Q: What does DFT (PBEsol) give for Ba2LaSbO6 (space group Fm-3m)?
A: The volume is 16.0 Å³ per atom.

Task: estimate the GFN1-xTB (tight binding) result for In2GaAlP4 (space group Pm) (-2% uniaxial strain along [010]).
Answer: volume 23.7 Å³ per atom

Task: estimate the DFT (PBEsol) result for Zr2Ni2Sn (space group Cmmm) (+1.5% biaxial strain in the (010) plane).
Answer: volume 17.5 Å³ per atom
Experiment gives unstrained Zr2Ni2Sn (P4/mbm) a volume of 17.05 Å³/atom (diffraction).

Task: estimate the r2SCAN+rVV10 result for TaMo3 (space group Fm-3m).
Answer: volume 16.1 Å³ per atom